Computed values

Calculations on B2InMnO6 (P-1) with r2SCAN + spin-orbit coupling yield an orbital moments (spins along [1 0.40 0.55], Mn) of -0.003 μB.
Calculations on CTeY3 (Cmcm) with r²SCAN yield a plasma frequency of 2.15 eV, a rms Fermi velocity of 3.05 ×10⁵ m/s, a resistivity times mean free path of 33.9 ×10⁻¹⁶ Ω m², a lowest plasma frequency of 1.53 eV, a highest plasma frequency of 2.84 eV and a resistivity times mean free path along best axis of 19.8 ×10⁻¹⁶ Ω m².
Calculations on YAuSi (P63/mmc) with r²SCAN yield a field gradient Vzz (Si) of -0.71 ×10²¹ V/m².
With r2SCAN+rVV10, we obtain for Cl3K6O (R-3c) a quadrupole coupling size (O) of 0.232 MHz, a highest NQR line (O) of 0.070 MHz, a field gradient Vzz (Cl) of -0.63 ×10²¹ V/m², a field gradient's asymmetry (Cl) of 0.16, a quadrupole coupling size (Cl) of 1.24 MHz and a highest NQR line (Cl) of 0.625 MHz.
Calculations on Al on the Ge site in alpha-quartz germania (at the chemical potential limit most favorable to the defect) with r2SCAN with HSE06 band edges yield a formation energy with Fermi level at valence band top (charge -1) of 4.42 eV.
Calculations on BiAsS3 (Pnma) with HSE06 + spin-orbit coupling yield a undoped Seebeck coefficient (600 K) of -597 μV/K.
With r2SCAN+rVV10 shifted to the HSE06 gap, we obtain for FeMo2O10 (P-1) a refractive index at long wavelengths of 2.18, an electronic permittivity of 4.75, a refractive index at 589 nm of 2.33, a birefringence at long wavelengths of 0.254, a birefringence at 589 nm of 0.385 and an onset of direct absorption at 1 per μm of 2.63 eV.
Calculations on the Mössbauer hyperfine parameters of 193Ir in IrSc2Sn (P4/mmm) with r²SCAN yield a quadrupole splitting (Ir) of 0.49 mm/s, a field gradient Vzz (Ir) of 3.16 ×10²¹ V/m² and a field gradient's asymmetry (Ir) of 0.00.
With r²SCAN, we obtain for glassy Fe0.66B0.18Si0.16 (remark: a learned potential made the glass) a Young's modulus of 166.439 GPa.
With r²SCAN, we obtain for Ca2NiIrO6 (C2/m) a Curie Weiss temperature of -110 K.
With r2SCAN+rVV10, we obtain for Sn(100) on β-NaFeO2-type LiGaO2(100) (remark: this method failed a lab check: a work of adhesion's change between two substrates) a work of separation of 0.59 J/m², a work of adhesion (at most twice the metal's surface energy) of 0.59 J/m² and a contact angle of 90 degrees.
With r2SCAN+rVV10, we obtain for AuO4Se (P-1) (at T = 300 K) a four phonon percent of heat carrying phonons scattering of 13 and a tunnelling percent of conductivity of 10.
Calculations on In14SbSn (Amm2) with r²SCAN yield an energy above hull of 60 meV/atom.
With r2SCAN with HSE06 band edges, we obtain for Nb on the Zr site in O8P2SrZr (P-1) (at the chemical potential limit most favorable to the defect) a formation energy with Fermi level in mid gap of 0.04 eV.
With r2SCAN+rVV10, we obtain for P2Sr5 (C2/c) a field gradient Vzz (P) of -2.27 ×10²¹ V/m² and a field gradient's asymmetry (P) of 0.43.
With r2SCAN+rVV10 shifted to the HSE06 gap, we obtain for Br4I3Rb8 (C2/m) a refractive index at 589 nm (at 59° from a) of 1.28, a refractive index at 589 nm (at 15° from c) of 1.48 and a refractive index at 589 nm (along b) of 1.48.
Calculations on LaN4PZn2 (I-42m) with r²SCAN yield a rms displacement at 298 K (N, c) of 0.081 Å and a rms displacement at 298 K (N, perpendicular to c) of 0.066 Å.
Calculations on the 197Au Mössbauer spectrum of HfAuSi (Pnma) with r²SCAN yield a quadrupole splitting (Au) of 1.21 mm/s, a field gradient Vzz (Au) of 11.1 ×10²¹ V/m² and a field gradient's asymmetry (Au) of 0.41.
With r²SCAN, we obtain for AuCo3Si6 (R-3m) a field gradient Vzz (Au) of -44.2 ×10²¹ V/m², a field gradient's asymmetry (Au) of 0.00, a quadrupole coupling size (Au) of 585 MHz and a highest NQR line (Au) of 293 MHz.
Calculations on alpha-dysprosium with HSEsol yield a volume of 31.5 Å³ per atom. In the lab, it shows a volume of 31.52 Å³/atom (diffraction).
With r²SCAN, we obtain for Ga3La2NiPt4 (P-4m2) a shear modulus of 36.4 GPa, a Young's modulus of 100 GPa and a universal anisotropy index of 0.11.
With r²SCAN, we obtain for CdZnTe2(001) covered by TaN an interface energy of 0.86 J/m².
With G₀W₀@HSE06, we obtain for tantalum nickel sulfide (Ta2NiS5) (Cmcm) (HSE06-optimized structure) a computed least direct gap of 0.60 eV. Experimentally, it has a band gap of 0.27 eV (orthorhombic layered Cmcm, single crystal, infrared spectroscopy).
With r2SCAN + spin-orbit coupling, we obtain for Ti2CrCoIr2Ga2 (P-4m2) an orbital moments (spins along c, Cr) of 0.045 μB, an orbital moments (spins along c, Co) of 0.028 μB, an orbital moments (spins along a, Ti) of -0.014 μB, an orbital moments (spins along a, Cr) of 0.043 μB and an orbital moments (spins along a, Co) of 0.030 μB.
Calculations on FeMnZn2 (Cmmm) with r2SCAN + spin-orbit coupling yield a magnetic anisotropy constant of 0.98 MJ/m³, a magnetic anisotropy energy of 0.16 meV per magnetic atom, a magnetic anisotropy field of 1.9 T, a magnetic hardness parameter of 0.86 and a bound on the energy product of 329 kJ/m³.
With r²SCAN, we obtain for MgS2Zn (Cm) a rms displacement at 298 K (S, a) of 0.099 Å, a rms displacement at 298 K (S, b) of 0.100 Å and a rms displacement at 298 K (S, c) of 0.099 Å.
With r²SCAN, we obtain for GaGeLaY (Amm2) a volume of 25.5 Å³ per atom.
Calculations on Al2NiV (P4/mmm) with r²SCAN yield an energy above hull of 20 meV/atom.
With r2SCAN + spin-orbit coupling, we obtain for Ti4V2Ga3 (C2/m) a magnetic anisotropy constant of 0.0053 MJ/m³ and a magnetic anisotropy energy of 0.0023 meV per magnetic atom.
With r2SCAN+rVV10 shifted to the HSE06 gap, we obtain for K3Pb2S6Ta (C2/m) a direct absorption at 589 nm of 32 per μm.
Calculations on the tetragonal SnO2(101)/monoclinic Bi2O3(010) heterointerface with r2SCAN+rVV10 with HSE06 band edges (remark: this method missed its lab check) yield a conduction offset (film less substrate) of -1.72 eV.
Calculations on GaN(000-1) covered by MoN with r²SCAN yield an interface energy of -0.12 J/m².